First-principles data

Formula	Symmetry	measured	Method	Volume [Å³ per atom]
triclinic Ti4Sb2Se3S8	No. 2	-	r²SCAN+rVV10	23.9
monoclinic Ti2Pm2O7	No. 4	-	r2SCAN	12.2
monoclinic PaAlCd2O6	No. 14	-	r2SCAN	12.1
Cd2SnSiAs4	I-4	-	r²SCAN+rVV10	25.8
Cs2Cu2TiSiO6	P2/c	-	r²SCAN+rVV10	17.3
Ba2IrPtSi2	P21	-	r2SCAN	24.7
cubic MoCoBa2O6	No. 225	volume 13.22 Å³/atom (diffraction)	r²SCAN+U	13.3
monoclinic Bi2Hg4Hf6N3	No. 12	-	r2SCAN	18.8
tetragonal Sc5Ca2As5S2	No. 139	-	r2SCAN	21.2
triclinic Sn13AcLaBa13O42	No. 1	-	B3LYP	14.8
orthorhombic SrSi4O9	No. 40	-	r2SCAN	14.1
hexagonal Ag2Pt6CaNaB2	No. 191	-	r2SCAN	16.6